First-principles data

- Pt8Au in Immm: r²SCAN formation energy 0.0 eV per atom
- CoCu2 in P-6m2: PET-OMat-S (machine-learned potential) formation energy 0.1 eV per atom
- TiMoW4PtAl in Pm: MACE-MPA-0 (machine-learned potential) formation energy -0.2 eV per atom
- TaGaOBr2Cl2 in P1: rev-vdW-DF2 formation energy -1.6 eV per atom
- Au5Zn2 in C2/c: SevenNet-0 (machine-learned potential) formation energy -0.2 eV per atom
- Mg15Rh3Cu2Hg in C2/m: PET-OMAD-S (machine-learned potential) formation energy -0.2 eV per atom
- W5Ag3 in Immm: HSE06 (remark: doubtful: it includes the strain energy of another functional's geometry) formation energy 0.8 eV per atom
- Hf5VAg4 in Cmmm: HSE06 formation energy -0.1 eV per atom
- TaGaOCl4 in C2: HSE06 (remark: doubtful: it includes the strain energy of another functional's geometry) formation energy -1.6 eV per atom
- Y3Sc3In2N8 in P2/m: mBEEF formation energy -1.4 eV per atom
- HfZrNi12Sb2 in I4/mmm: TM (remark: doubtful: it includes the strain energy of another functional's geometry) formation energy -0.4 eV per atom
- Pb3TeSeBr2 in P-1: optPBE-vdW (remark: doubtful: it includes the strain energy of another functional's geometry) formation energy -0.8 eV per atom
- ZnBr2 in I-42d: HSE06 formation energy -1.1 eV per atom [measured: ZnBr2 (tetragonal, I41/acd): formation enthalpy -1.139 eV/atom (298 K)]
- U2W in I4/mmm: OFR2 (remark: doubtful: it includes the strain energy of another functional's geometry) formation energy 0.2 eV per atom
- KNa2YBrCl5 in P1: LDA (remark: doubtful: it includes the strain energy of another functional's geometry) formation energy -2.2 eV per atom
- Ta2Te3 in P21/m: r2SCAN+D3(BJ) formation energy -0.4 eV per atom
- ordered In0.2Ga0.8Sb in Imm2: HSE06 formation energy -0.2 eV per atom
- MgZn5Ge3O12 in P1: PBEsol formation energy -1.7 eV per atom
- HfRuPtSi2 in I-4m2: HSE06 (remark: doubtful: it includes the strain energy of another functional's geometry) formation energy -1.0 eV per atom
- AgAu3C4N4S4 in P1: PBEsol formation energy 0.3 eV per atom
- ordered Sn0.5Ge0.5Se2 in P-42c: r2SCAN+D3(BJ) formation energy -0.3 eV per atom
- NbAu in P4/mmm: PET-OMat-S (machine-learned potential) formation energy -0.1 eV per atom
- Mg2Rh3Si in Cmmm: PBEsol formation energy -0.7 eV per atom
- SrCa2Zn9 in R-3m: HSE06 formation energy -0.2 eV per atom
- HfTaGe in Pnma: MACE-MPA-0 (machine-learned potential) formation energy -0.6 eV per atom
- CoRhNi4Al8 in P2/m: PBEsol formation energy -0.7 eV per atom
- ZrMoGe in Pnma: LDA (remark: doubtful: it includes the strain energy of another functional's geometry) formation energy -0.6 eV per atom
- Sc4Rh8Zn2InGe in C2/m: SG4 (remark: doubtful: it includes the strain energy of another functional's geometry) formation energy -0.8 eV per atom
- Ti2TaW2Mo4 in C2/m: PBEsol formation energy -0.1 eV per atom
- Nb2TeSeS2 in Pm: rVV10 formation energy -0.9 eV per atom
- Zr2Ga in P6_3/mmc: PET-MAD-S 1.6 (machine-learned potential) formation energy -0.5 eV per atom [measured: Zr2Ga (I4/mcm): formation enthalpy -160 kJ/mol (give or take 0.022, by direct synthesis calorimetry)]
- NbPd3Au5 in Imm2: r²SCAN formation energy -0.2 eV per atom